DFT results

Crystal  Space group  Case  observed  Functional  Remark  Result
W2Mo2S3Te5  Pm  +0.75% uniaxial strain along [100]  -  LDA  -  reciprocal of the direction-averaged inverse hole effective mass 1.996 m_0
bcc Fe  Im-3m, No. 229  -  ordered moment = 2.22 μB (bcc, for Fe, polarised neutron diffraction)  MS2  -  density of electronic states g(E) within roughly 0.2 eV on either side of the Fermi level 0.806 states/eV per atom; average Fermi velocity 4.830 10⁵ m/s; DOS spin polarization near E_F 43.83 %; maximum local spin moment 2.099 μB
Ge15Si  Pm, No. 6  uniaxial strain ε = -3% along [010]  -  Tersoff (force field)  -  volume per atom 22.1 Å³ per atom
HfSe6WZr  P3m1, No. 156  -  -  rSCAN  doubtful: it includes the strain energy of another functional's geometry  ΔE_f -1.09 eV per atom
CsRbSn2Br6  P4/mmm  -  -  PBE  -  ΔE_f -1.29 eV per atom
CuF4In  C2/m, No. 12  biaxially strained by -0.8% in the (001) plane  -  PBEsol  without LO-TO splitting  highest optical phonon frequency at Γ 457 cm-1
MgCdSn2O6  R3  -  -  HSEsol  -  calculated direct gap E_g,dir 3.139 eV
GeSi3  R3m, No. 160  pressure: 1.5 GPa  Si0.75Ge0.25 (diamond-type random alloy, Fd-3m): highest zone-centre phonon = 502 cm⁻¹ (film, 300 K, Raman scattering)  Tersoff (force field)  without LO-TO splitting  highest optical phonon frequency at Γ 529 cm-1